NbOS, sheet, -2.4% biaxial strain in its plane / GGA-PBE / calculated band gap: 0.00 eV
tetragonal Cu2PS2Sc [I4/mmm] / MACE-MPA-0 (machine-learned potential) / bulk modulus: 74 GPa
Ti3SiC4 [P-43m] / DFT-LDA / mean electron effective mass: 0.75 m_e
hexagonal silicon carbide (SiC) [P6_3/mmc] / GGA-PBEsol / density of states within about 0.2 eV of the Fermi level: 0.119 states/eV per atom / energy relative to the P63mc structure: 707.0 meV/atom
B1 yttrium arsenide / GGA-PBE / volume: 24.7 Å³/atom; vs observed: volume 24.21 Å³/atom (diffraction)
antiperovskite Cr3NPt, +1.2% biaxial strain in the (111) plane / GGA-PBE / net magnetic moment: 0.33 μB/atom
monoclinic CrLi6O8Si [Pm] / PET-OMAD-S (machine-learned potential) / bulk modulus: 63 GPa
tetragonal O6PbSr2Zr [P4/mmm] / DFT-LDA / lowest optical phonon at the zone centre (negative if imaginary): -186.6 cm⁻¹